Simulation summary

| Crystal | Space group | Case | experiment | Functional | Result |
|---|---|---|---|---|---|
| Sc4CoGa | C2/c | - | - | r2SCAN | net magnetization 0.0 μB/atom |
| Sc4ZrIn | Pmmm | - | - | r2SCAN | ħω_p (intraband, unscreened) 2.71 eV; smallest principal Drude plasma energy ħω_p 2.05 eV; lowest plasmon frequency 13.60 eV; Q_LSP (−ε′/ε″) at 633 nm 0.20; fraction of incident sunlight absorbed by an opaque specimen 42 %; luminous transmittance of a 10 nm thick film 28 % |
| Mn3B2 | P4/mbm | - | - | r2SCAN | dNN(B–B) 1.82 Å; closest Mn–B contact distance 2.19 Å |
| Sr2Ag3Zn4In | P-4m2 | - | - | r2SCAN | absorption cross section per unit volume of a small sphere in water from 400 to 700 nm 26 μm²/μm³; absorption cross section per unit volume of a small sphere in water from 700 to 1350 nm 3.5 μm²/μm³ |
| La2Rh3AgAs4 | P-4m2 | - | - | r2SCAN | spectral reflectance R(λ) at 450 nm 41 %; spectral reflectance R(λ) at 550 nm 39 %; spectral reflectance R(λ) at 633 nm 40 %; spectral reflectance R(λ) at 650 nm 42 % |
| K2CuPu3O12 | C2/m | - | - | HSE06 | theoretical band gap 2.3 eV |
| SiTeI | C2/m | - | - | r²SCAN+rVV10 shifted to the HSE06 gap | nc(589 nm) 2.55; refractive index at 589 nm for light polarized along b 3.01; refractive index along a* (λ = 589 nm) 3.03 |
| MoPd3 | I4/mmm | - | - | r2SCAN | plasma frequency ωp 5.05 eV; rms electron group velocity at EF 4.67 ×10⁵ m/s; figure of merit ρ0λ 9.53 ×10⁻¹⁶ Ω m²; lowest Drude plasma frequency 3.10 eV; maximum Drude plasma frequency 5.78 eV; product of resistivity and electron mean free path along the most favourable axis 7.40 ×10⁻¹⁶ Ω m² |
| Au3Sn2Bi2 | C2/m | - | - | r²SCAN+rVV10 | plasma frequency ωp 5.75 eV; rms electron group velocity at EF 9.06 ×10⁵ m/s; figure of merit ρ0λ 14.5 ×10⁻¹⁶ Ω m²; lowest Drude plasma frequency 4.48 eV; maximum Drude plasma frequency 6.70 eV; product of resistivity and electron mean free path along the most favourable axis 11.4 ×10⁻¹⁶ Ω m² |
| K3HCl2 | Immm | - | - | r²SCAN+rVV10 | energy spacing of the two uppermost valence bands 2.21 eV |
| C9H10N2O4S | P2_1 | - | - | r²SCAN+rVV10 | density of states effective mass for electrons 3.2 m0; Nc at 300 K 1.4e+20 cm^-3; energy separation to the next conduction band 0.02 eV; mh* 2.9 m0; mh* (DOS) 6.1 m0; effective density of states at the valence band edge at 300 K 3.8e+20 cm^-3 |
| La4PtZn3 | P4/mmm | - | - | r2SCAN | ħω_p (intraband, unscreened) 3.81 eV; smallest principal Drude plasma energy ħω_p 2.84 eV; lowest plasmon frequency 11.73 eV; Q_LSP (−ε′/ε″) at 633 nm 0.23; fraction of incident sunlight absorbed by an opaque specimen 38 %; luminous transmittance of a 10 nm thick film 23 % |
| LuBiO3 | Pnma | - | - | r2SCAN | Pugh's ductility index (B/G) 2.08; longitudinal sound velocity vL 4.74 km/s; shear wave velocity 2.57 km/s; average speed of sound 2.87 km/s; Debye temp. 351 K; minimum lattice thermal conductivity κ_min 0.93 W m-1 K-1 |
| Sr2TaO3N | Immm | - | - | r²SCAN+SOC | valence-band spin splitting 0.00 meV; VB spin-splitting coefficient α 0.00 eV Å; conduction-electron spin splitting 0.00 meV; SOC-induced spin-splitting parameter α (conduction band) 0.00 eV Å |
| AgCuGe2Te4 | Fmm2 | - | - | r²SCAN+rVV10 | shear modulus G 15.8 GPa; elastic modulus 41.7 GPa; Poisson's ratio σ 0.32; crystal density 6.03 g cm⁻³; bulk modulus of elasticity 31.7 GPa; universal anisotropy factor AU 2.5 |
| IF3 | Pnma | - | - | r²SCAN+rVV10 | stiffness coefficient c11 33.4 GPa; stiffness coefficient c12 9.4 GPa; stiffness coefficient c13 11.4 GPa; stiffness coefficient c22 102 GPa; stiffness coefficient c23 7.8 GPa; stiffness coefficient c33 43.7 GPa |
| BaVO2(AsO4) | P2_1/c | - | - | r2SCAN | density of states effective mass for electrons 13 m0; Nc at 300 K 1.2e+21 cm^-3; energy separation to the next conduction band 0.00 eV; mh* 3.6 m0; mh* (DOS) 7.4 m0; effective density of states at the valence band edge at 300 K 5.1e+20 cm^-3 |
| Ag3Zn | I4/mmm | - | - | r2SCAN | mean Bader charge on silver atoms -0.11 e; mean Bader charge on zinc atoms 0.33 e |
| Cs2UHfS6 | R-3m | - | - | r²SCAN+rVV10 | closest Hf–S contact distance 2.50 Å; closest U–S contact distance 2.55 Å; closest Cs–S contact distance 3.61 Å |
| BaSeS2 | P-42_1m | - | - | r²SCAN+rVV10 | Pugh's ductility index (B/G) 1.51; longitudinal sound velocity vL 4.14 km/s; shear wave velocity 2.46 km/s; average speed of sound 2.72 km/s; Debye temp. 275 K; minimum lattice thermal conductivity κ_min 0.58 W m-1 K-1 |
| C24H30N4NiO2 | P-1 | - | - | r²SCAN+rVV10 | electron occupation of the 2p subshell per carbon atom 2.8; DOS-weighted average of E − E_VBM over occupied C 2p states -5.69 eV; electron occupation of the 2p subshell per oxygen atom 4.7; DOS-weighted average of E − E_VBM over occupied O 2p states -5.19 eV |
| K4CeBi3S8 | R-3m | - | - | r²SCAN+rVV10 | distance to the convex hull 1 meV per atom; E_coh 3.77 eV per atom; crystal density 4.52 g cm⁻³ |
| Ba2GaSn6 | Fm-3m | Mössbauer signal from 119Sn nuclei | - | r2SCAN | Sn isomer shift δ (vs. CaSnO3 or SnO2) 2.47 mm/s; tin quadrupole splitting Δ -0.27 mm/s; Vzz(Sn) 3.29 ×10²¹ V/m²; EFG asymmetry parameter η at the Sn site 0.00 |
| C9H8O4S | P-1 | - | - | HSE06 | theoretical min. direct gap 3.33 eV; theoretical E_gap with SO coupling 3.33 eV |
| P4O7Se | P-1 | - | - | r²SCAN+rVV10 | distance to the convex hull 101 meV per atom; E_coh 4.75 eV per atom; crystal density 2.79 g cm⁻³ |
| ZrCuIn | P6_3mc | - | - | r2SCAN | imaginary part of the interband dielectric function at 3 eV 11; imaginary part of the interband dielectric function at 5 eV 12 |
| Cs3V4O8(TeO3)2Cl | Pnnm | - | - | HSE06 | theoretical min. direct gap 3.40 eV; theoretical E_gap with SO coupling 3.36 eV |
| InPo | R3m | - | - | r²SCAN+rVV10 | In 5s PDOS at EF (states/eV/In atom) 0.00; In 5p PDOS at EF (states/eV/In atom) 0.002; Po 6p PDOS at EF (states/eV/Po atom) 0.003 |
| CuTa2Te4 | Pm | - | - | r2SCAN | spectral reflectance R(λ) at 450 nm 37 %; spectral reflectance R(λ) at 550 nm 35 %; spectral reflectance R(λ) at 633 nm 32 %; spectral reflectance R(λ) at 650 nm 31 % |
| NaHF2 | Pnnm | - | NaHF2 (R-3m): formation enthalpy = -920.5 kJ/mol (298.15 K, evaluated thermochemical table) | r2SCAN | E_f -2.4 eV per atom |
| Mg5Al2Sb6 | Pbam | - | - | r²SCAN+rVV10 | volume per atom 26 Å³ per atom |
| Cs2Pd2NpS4 | C2/m | - | - | r²SCAN+rVV10 | E_f -1.2 eV per atom |